First-principles data

[r2SCAN meta-GGA] (010)-oriented Y₂MgTe₄ surface [C2/m], 6.4 Å slab: surface energy γ = 0.6 J/m2
[r²SCAN+D3(BJ)] Hf₂SSe₃ [Pmn2₁], nanosheet, 1-layer: theoretical min. direct gap = 1.078 eV; vs expt.: bulk Hf2SSe3 (alloy, P-3m1): band gap 1.35 eV (300 K, optical absorption edge)
[r2SCAN meta-GGA] Al₂GaBN₄ [I-4], Sn_Ga, substitution level 1/5 (remark: doubtful: the k-mesh, or the interpolation on it, may be too coarse): lattice parameter a = 4.256 Å, c = 8.445 Å, average bond length at the dopant site (4 nearest neighbors) = 2.074 Å, atomic volume change ΔΩ/Ω0 = 2.080 %
[r2SCAN meta-GGA] B-Ta2O5 [C2/c], Au substituting for Ta, 1 in 12: lattice parameter a = 12.82 Å, unit-cell parameter b = 4.853 Å, c = 5.512 Å, average bond length at the dopant site (6 nearest neighbors) = 1.993 Å, atomic volume change ΔΩ/Ω0 = -0.592 %
[DFT (PBEsol)] IrCs₄O₄ [C2/m]: theoretical electronic band gap = 0.3 eV
[PBEsol+DMFT] CuSr₂O₃ [Immm]: maximum long-time d-shell magnetic moment in the paramagnetic phase = 0.142 μB, max. instantaneous d moment = 0.760 μB
[HSE06 hybrid DFT] La₂AsTe [P4/mmm], neutral Teᵢ, 32-atom host supercell: electronic DOS in a window of about ±0.4 eV centered on the Fermi energy = 0.312 states/eV per atom
[rev-vdW-DF2] (001)-oriented Li₂O surface [P4₂/mnm], 13.8 Å slab (remark: doubtful: it includes the strain energy of another functional's geometry): surface energy γ = 1.3 J/m2